First-principles data

Compound	Space group	Case	Functional	Remark	Result	experiment
Y₂CaS₄(130) surface	Cmmm, no. 65	-	r2SCAN+rVV10	-	surface energy σ 0.70 J/m^2	-
HfSrS₄	P2₁, no. 4	-	hybrid DFT (HSE06)	-	computed energy gap 1.90 eV	-
ScMn3Si	P4/nmm	-	DFT (r2SCAN)	-	atomic volume 15.7 Å^3/atom	-
Mn₂GeO₄	P-42m, no. 111	-	DFT (r2SCAN)	-	largest atomic magnetic moment 3.96 μ_B; Js 0.00 T; energy of the lowest non-ferromagnetic order relative to the ferromagnetic state -101.3 meV per magnetic atom	-
BiLiSe₂	P3m1, no. 156	-	hybrid DFT (HSE06)	-	computed minimum direct band gap 2.03 eV	-
Cu3MgGeTc3O12	R3	-	r2SCAN+U	-	heat of formation -1.56 eV/atom	-
MgCu₃Si₄O₁₂	Pmc2₁, no. 26	-	r2SCAN+U	-	atomic volume 11.8 Å^3/atom	-
PdLa₂Ge₂	I4₁md, no. 109	-	DFT (r2SCAN)	-	mass per unit volume 7.10 g/cc; decomposition energy (negative if stable) 43 meV/atom; atomisation energy per atom 4.90 eV/atom; density of states at the Fermi energy 0.48 per eV per atom	-
Sc₈MgK₁₀GeS₂₀	P2/m, no. 10	-	hybrid DFT (HSE06)	-	net magnetization 0.00 μ_B/atom	-
MoHfO₄	P-4m2, no. 115	-	r2SCAN+U	the magnetic order is undecided	largest atomic magnetic moment 1.34 μ_B; Js 0.37 T; energy of the lowest non-ferromagnetic order relative to the ferromagnetic state 0.0 meV per magnetic atom	-
Co8Ni3Pt5	P4/mmm	-	DFT (r2SCAN)	-	heat of formation -0.09 eV/atom	-
NaSbN2	I-42d	(111) surface	DFT (r2SCAN)	may be polar	surface energy σ 0.78 J/m^2	-
CuLiO₂	Fd-3m, no. 227	-	r2SCAN+U	-	net magnetization 0.50 μ_B/atom	-
WIn₂O₃	P2₁/c, no. 14	-	DFT (r2SCAN)	-	atomic volume 17.2 Å^3/atom	-
KTiC₂N₄	R-3m, no. 166	double counting: fixed, bands: r2scan, kelvin: 600	r2SCAN+DMFT at 600 K with a fixed double counting	-	magnetic-ion character at the poorer band edge in DMFT, set to 0 if gapless or if a wide band determines the gap 90 %	-
Sn₂Ru₄CoMn	P4/mmm, no. 123	-	DFT (r2SCAN)	-	mass per unit volume 10.53 g/cc; decomposition energy (negative if stable) 96 meV/atom; atomisation energy per atom 5.00 eV/atom; density of states at the Fermi energy 0.76 per eV per atom	-
InCuO	Pc, no. 7	-	DFT (r2SCAN)	-	heat of formation -0.98 eV/atom	-
B1 ZnO	-	-	DFT (r2SCAN)	-	heat of formation -1.53 eV/atom	ZnO (hexagonal, P63mc): formation enthalpy -348 kJ/mol (293 K)
Fe₂O₃	C2/m, no. 12	-	r2SCAN+U	-	bulk modulus 163 GPa	Fe2O3 (R-3c): bulk modulus 231 GPa (powder, X-ray diffraction under hydrostatic compression below 30 kbar)
IrAlO₃	R3c, no. 161	-	DFT (r2SCAN)	-	atomic volume 9.8 Å^3/atom	-
TaSn₂YN₄	Pbca, no. 61	-	r2SCAN+rVV10	-	atomic volume 15.8 Å^3/atom	-
Ca₂OSe	Pnma, no. 62	-	DFT (r2SCAN)	-	mass per unit volume 3.64 g/cc; decomposition energy (negative if stable) 92 meV/atom; atomisation energy per atom 5.06 eV/atom	-
Be₂VP₂O₈	P-3, no. 147	double counting: following, bands: r2scan, kelvin: 600	r2SCAN+DMFT at 600 K, paramagnetic	-	maximum persistent local moment μ_loc (one Cartesian component, paramagnetic DMFT) 3.00 μ_B; max. local √⟨m_z²⟩ (DMFT) 3.03 μ_B	-
V₆Mg₇CaO₁₄	R-3, no. 148	-	r2SCAN+U	-	spin-spiral energy gain over the lowest collinear state 5.4 meV per magnetic atom; spin-spiral twist rate q 318 ° per nm; real-space periodicity of the spiral magnetic order 11 Å; angle away from parallel or antiparallel alignment for the spiral's nearest rotating spins 79 °	-
MoAu₂PtO₆	C2/c, no. 15	-	DFT (r2SCAN)	-	net magnetization 0.00 μ_B/atom	-
Ni₂Bi₂S₅	P6₃/mmc, no. 194	-	r2SCAN+rVV10	-	atomic volume 21.3 Å^3/atom	-
GaMn₃Ti₄	Im-3m, no. 229	-	DFT-PBEsol	-	atomic volume 13.3 Å^3/atom	-
Pd₇H₅	Immm, no. 71	-	the RPA on the volume (on r2SCAN's orbitals)	-	V0 (RPA) 9.61 Å^3/atom	-
Sc4Si	Fm-3m	-	DFT (r2SCAN)	-	mass per unit volume 3.09 g/cc; decomposition energy (negative if stable) 101 meV/atom; atomisation energy per atom 4.49 eV/atom; density of states at the Fermi energy 0.92 per eV per atom	-
SnNi₃	P6₃/mmc, no. 194	-	DFT (r2SCAN)	-	atomic volume 12.5 Å^3/atom	volume 12.89 Å³/atom (diffraction)
PtSrAs₂O₅	P2₁/c, no. 14	-	DFT (r2SCAN)	-	heat of formation -1.71 eV/atom	-
CuCeSe₂(001) surface	P2₁/c, no. 14	-	DFT (r2SCAN)	-	surface energy σ 0.53 J/m^2	-